Computed values

formula & symmetry & experimental value & theory & result \\
\hline
Mg$_{2}$Be$_{2}$P$_{2}$S & R-3m, rhombohedral & - & r2SCAN meta-GGA & ΔE$_{f}$ -0.89 eV per atom \\
LiBS$_{2}$ & I-42d, tetragonal & - & HSE06 hybrid DFT & calculated minimum direct band gap 3.38 eV \\
SbOCl & P2$_{1}$/m, monoclinic & SbOCl (P21/c): formation enthalpy = -374 kJ/mol (298.15 K) & r²SCAN+D4 & ΔE$_{f}$ -1.30 eV per atom \\
calcite-type AlBO3 & R-3c & - & a calculation of effective masses (r²SCAN on HSE06's structure, without spin-orbit coupling) & avg. m$_{h}$* 1.87 m0; conduction-band density of states effective mass 1.59 m0; minimum directional electron effective mass 1.02 m0; electron effective mass in the heaviest direction 1.08 m0; interband spacing to the next-higher band at the electron band edge 1.51 eV; m*$_{DOS}$,h 3.67 m0 \\
Y2WO6 & P212121 & Y2WO6 (P21/m): density = 6630 kg/m³ & r2SCAN meta-GGA & mass per unit volume 6.50 g cm⁻³; E$_{hull}$ (compound itself excluded from the hull) 16 meV atom⁻¹; cohesive energy E$_{c}$ 7.00 eV per atom \\
LiMgCdIn & Pmn2$_{1}$, orthorhombic & - & r2SCAN meta-GGA & net magnetization 0.00 μB/atom \\
YScSe$_{2}$ & R-3m, rhombohedral & - & r2SCAN meta-GGA & width of the transparency window above the lowest plasmon 0.00 eV; hyperbolic bandwidth 0.00 eV; chroma in the L*a*b* color space 48; CIE 1976 lightness (L*) 76; CIE a* 2; b* color value (+ yellow, − blue) 48 \\
Li$_{3}$AlF$_{6}$ & Pna2$_{1}$, orthorhombic & - & r²SCAN+rVV10 & mass per unit volume 2.91 g cm⁻³; E$_{hull}$ (compound itself excluded from the hull) -21 meV atom⁻¹; cohesive energy E$_{c}$ 4.90 eV per atom \\
Nowotny–Juza LiMgAs & - & - & HSE06, of the electrons alone, at long wavelengths & birefringence Δn 0.000; index of refraction 2.640 \\
KSrF$_{3}$ & R3c, rhombohedral & - & r2SCAN meta-GGA & hydrostatic piezoelectric strain constant 0.2 pC/N; minimum principal strain per unit electric field along the polar axis -3.1 pC/N; maximum shear piezoelectric coefficient 6.8 pC/N; maximum thickness-shear electromechanical coupling coefficient k² 1.2 % \\
Mg$_{2}$HgIn$_{2}$ & I4/mmm, tetragonal & - & r²SCAN+rVV10 & net magnetization 0.00 μB/atom \\
SrICl & Pnma, orthorhombic & - & DD-r²SCANH with spin-orbit coupling & calculated energy gap 5.77 eV \\
Y$_{2}$O$_{2}$S & P6$_{3}$/mmc, hexagonal & Y2O2S (P-3m1): band gap = 4.6 eV & HSE06 hybrid DFT & calculated energy gap 4.02 eV \\
MgRb$_2$GeCl$_6$ & P2$_1$ & - & r²SCAN+rVV10 & net magnetization 0.00 μB/atom \\
HgScSI & Pmmn & - & r²SCAN+D4 & average volume per atom 31.2 Å3/atom \\
YZn$_{2}$Al$_{6}$P$_{8}$ & P3m1, trigonal & - & r2SCAN meta-GGA & net magnetization 0.00 μB/atom \\